DFT results

SiGe (Cm) (+3% uniaxial strain along [100]) was studied in revTPSS (remark: doubtful: the gap is so narrow that the bands may be crossed or inverted), where its calculated band gap equals 0.1 eV. In the lab, Si0.5Ge0.5 (alloy, amorphous) shows an optical gap of 1.45 eV (film, hydrogenated a-Si,Ge:H, about 50 at.% Ge, glow discharge, Tauc plot).

Within HSEsol, HfSc₂SrO₆ (No. 123) is found to have a calculated band gap of 2.8 eV.

Within PBE+D3, MgZnO2 (P3m1) is found to have a calculated band gap of 1.6 eV. In the lab, MgZnO2 (alloy, P63mc) shows a band gap of 4.5 eV (film).

Within LDA, GeSi₂N₄ (No. 6) (-2.4% isotropic strain within the (100) plane) is found to have a calculated band gap of 4.0 eV.

TiScLa₂O₆ (No. 123) (in the unit cell of La₂ScAlO₆) was studied in PBE, where its calculated band gap equals 0.0 eV.

Within TPSS, Zr₃Hf₃N₄O₆ (No. 8) (+1% strain applied along the [010] axis) is found to have a calculated band gap of 3.0 eV.

Zn₃CdSe₂Te₂ (No. 6) (-2.4% isotropic strain within the (001) plane) was studied in BLYP+D3, where its calculated band gap equals 0.6 eV.

Within HSE06, a sheet of GeSe is found to have a calculated band gap of 1.6 eV.

CdZn5STe5 (P3m1) was studied in PBE, where its calculated band gap equals 0.5 eV.

Within HSE06@PBE, InAsO4 (P3121) is found to have a calculated band gap of 4.2 eV.

CoAuO₂ (No. 166) was studied in PBEsol (remark: doubtful: the gap is so narrow that the bands may be crossed or inverted), where its calculated band gap equals 0.0 eV.

HfAl₂CaO₆ (No. 44) was studied in mBJ (remark: doubtful: the gap is so narrow that the bands may be crossed or inverted), where its calculated band gap equals 0.1 eV.

Within GLLB-SC, SnGeO2 (P4/nmm) (+3% uniaxial strain along [110], other dimensions held) is found to have a calculated band gap of 1.9 eV.

Within PBE, FeTeSe (No. 31) is found to have a calculated band gap of 0.2 eV.

MoTiN₂ (No. 25) (-1% isotropic strain within the (100) plane) was studied in PBEsol, where its calculated band gap equals 0.0 eV.

BiNbLi₂O₆ (No. 146) was studied in GW (G0W0@PBE), where its calculated band gap equals 2.7 eV.

Within PBEsol, Ni3Sn2Sb2 (C2/m) (+2.25% shear strain between [010] and [100]) is found to have a calculated band gap of 0.0 eV.

Within HSE06@PBE, zinc-blende cadmium telluride (+1.5% [110]/[001] shear strain) is found to have a calculated band gap of 1.4 eV. Measurements on unstrained CdTe (F-43m) find a band gap of 1.44 eV.

MgAu (No. 194) was studied in PBEsol, where its calculated band gap equals 0.0 eV.

GeSc₄Te₇ (No. 164) was studied in HSEsol, where its calculated band gap equals 1.1 eV.

NiCrAs₂Se₆ (No. 5) (at p = 8 GPa) was studied in r2SCAN+rVV10, where its calculated band gap equals 0.0 eV.

Within PBE, Pd₃Ni₄Pt₄Si₅ (No. 6) (+2.25% [010]/[001] shear strain) is found to have a calculated band gap of 0.0 eV.

ReMoTe₄ (No. 8) was studied in rev-vdW-DF2, where its calculated band gap equals 0.0 eV.

Within PBE0, cuprous oxide (No. 224) is found to have a calculated band gap of 2.8 eV. In the lab, it shows a band gap of 2.17 eV (cuprite).

SnWS₄ (No. 164) was studied in HSEsol, where its calculated band gap equals 0.2 eV.

ZnCdTe₂ (No. 160) (-1.2% isotropic strain within the (0001) plane) was studied in revTPSS, where its calculated band gap equals 0.8 eV.

Ga₄P₂AsSb (No. 38) was studied in r2SCAN, where its calculated band gap equals 0.5 eV.

Within LDA, zinc germanium nitride (No. 187) (at p = 4 GPa) is found to have a calculated band gap of 0.0 eV. Experimentally, ZnGeN2 (Pna21) at ambient pressure has a band gap of 3.2 eV (powder, diffuse reflectance at room temperature).

GaAlNAs (No. 25) was studied in PBE+D3(BJ), where its calculated band gap equals 0.0 eV.

AlSc₄N₅ (No. 12) was studied in PBE, where its calculated band gap equals 0.2 eV.

Zn₂Mg₂Se₃Te (No. 8) was studied in PBEsol+D3(BJ), where its calculated band gap equals 1.3 eV.

Within PBE0@PBE, β-magnesium pyrophosphate (No. 12) (+0.8% isotropic strain within the (001) plane) is found to have a calculated band gap of 8.1 eV.